Simulation summary

monoclinic SnGe6SeTe6 [Cm]
functional: PET-OMat-S (machine-learned potential)
average volume per atom: 28.5 A^3/atom

wurtzite AlAs [P63mc], +3.6% biaxial strain in the (10-10) plane
functional: PET-OMat-S (machine-learned potential)
average volume per atom: 24.8 A^3/atom
measured: unstrained AlAs (F-43m): volume = 22.67 Å³/atom (diffraction)

orthorhombic ScAlN2 [Pmmn]
functional: MACE-MPA-0 (machine-learned potential)
average volume per atom: 10.1 A^3/atom

rhombohedral CdCl2 [R-3m]
functional: DFT (LDA)
average volume per atom: 23.2 A^3/atom
measured: volume = 24.94 Å³/atom (diffraction)